Calculated properties

We ran PBEsol on indium-doped Al0.75Sc0.25N, rocksalt phase, doping level 8.33% of cation sites (0 GPa, Al32Sc12In4N48 quasirandom supercell, single configuration) (remark: not checked against measurements) and found that its lattice constant a is 4.228 Å.
Measurements on Ta3B2 (P4/mbm) find a = 6.184, c = 3.286 Å (tetragonal, U3Si2 type). When Ta3B2 (P4/mbm, no. 127) is calculated with RPBE, the lattice constant a is 6.2351 Å and the lattice constant c is 3.3179 Å.
We ran PBEsol on aluminum- and molybdenum-doped TiO2 anatase (2 Al and 1 Mo in place of titanium in 8 formula units) (stress-free Cm phase, most stable arrangement tested, ideal anatase frame with a ≤ b) (remark: not checked against measurements) and found that its lattice constant a is 3.739 Å, its lattice constant b is 3.750 Å, its lattice constant c is 9.487 Å, its volume per formula unit is 33.25 Å³ and its largest deviation of a cell angle from 90° is 0.2 degrees.
We ran r2SCAN+rVV10 on Gd-doped polar orthorhombic ZrO2 (Pca2₁) with Gd on 6.25% of cation sites and charge-compensating vacancies on 1.56% of O sites ((111) thin film under 0% biaxial strain, one quasirandom Zr30Gd2O63 supercell) (remark: not checked against measurements) and found that its lattice constant a is 5.274 Å, its lattice constant b is 5.086 Å and its lattice constant c is 5.137 Å.
As measured, Os (P63/mmc) has a = 2.734, c = 4.32 Å (hcp). When Os (P63/mmc, no. 194) is calculated with r2SCAN, the lattice constant a is 2.738 Å and the lattice constant c is 4.318 Å.
We ran LDA on layered hexagonal (held flat) AlN with Zn on 25% of the cation sites and W on 8.33% of the cation sites (stress-free, one quasi-random Al32Zn12W4N48 cell) (remark: not checked against measurements; an electronic state is unsure) and found that its lattice constant a is 3.324 Å and its lattice constant c is 4.261 Å.
We ran r2SCAN on zinc blende Al0.67Sc0.33N with Ti on 6.25% of the cation sites and compensating vacancies on 2.08% of the cation sites (stress-free, one quasi-random Al28Sc16Ti3N48 cell) (remark: not checked against measurements) and found that its lattice constant a is 4.560 Å.
We ran PBEsol on h-BN-like AlN with 8.33% B substitution on the cation sublattice, layers constrained to be planar (0 GPa, Al44B4N48 quasirandom supercell, single configuration) (remark: not checked against measurements) and found that its lattice constant a is 3.216 Å and its lattice constant c is 4.281 Å.
When Tl (P63/mmc) is measured, a = 3.45, c = 5.52 Å (hcp, phase stable below 230 C). We ran RPBE on Tl (P63/mmc, no. 194) and found that its lattice constant a is 3.688 Å and its lattice constant c is 5.728 Å.
We ran PBEsol on MgO:Be (rock salt, 2 Be_Mg in 16 f.u.) (one quasi-random cell, (111) film clamped to the lattice of NbN, space group P1, pseudocubic axes a ≤ b ≤ c) (remark: not checked against measurements) and found that its lattice constant a is 4.285 Å, its lattice constant b is 4.291 Å, its lattice constant c is 4.330 Å, its volume per formula unit is 19.85 Å³ and its largest deviation of a cell angle from 90° is 3.0 degrees.
When wurtzite AlN doped with 8.33% Lu on the cation sites (0 GPa, Al44Lu4N48 quasirandom supercell, single configuration) is calculated with LDA (remark: not checked against measurements), the lattice constant a is 3.140 Å and the lattice constant c is 4.975 Å.
We ran PBEsol on Zn-doped polar orthorhombic Hf0.5Zr0.5O2 (Pca2₁) with Zn on 3.12% of cation sites and charge-compensating vacancies on 1.56% of O sites ((001) thin film under -2% biaxial strain, one quasirandom Zr16Hf15ZnO63 supercell) (remark: not checked against measurements) and found that its lattice constant a is 5.131 Å, its lattice constant b is 4.932 Å and its lattice constant c is 5.138 Å.
In the lab, AlZrCu2 (Fm-3m) shows a = 6.216 Å. We ran r2SCAN on Heusler AlZrCu2 (Fm-3m, no. 225) and found that its lattice constant a is 6.2039 Å.
When h-BN-like ZnO with 41.7% Be substitution on the cation sublattice, layers constrained to be planar (0 GPa, Zn28Be20O48 quasirandom supercell, single configuration) is calculated with r2SCAN (remark: not checked against measurements), the lattice constant a is 3.070 Å and the lattice constant c is 4.914 Å.
Experimentally, NiScB4 (Pbam) has a = 5.785, b = 11.208, c = 3.274 Å (diffraction, on the paper's own axes). We ran r2SCAN on NiScB4 (Pbam, no. 55) (with b the longest axis and c the shortest) and found that its lattice constant a is 5.775 Å, its lattice constant b is 11.200 Å and its lattice constant c is 3.236 Å.
We ran RPBE on CdAu3 (Pm-3m, no. 221) and found that its lattice constant a is 4.247 Å.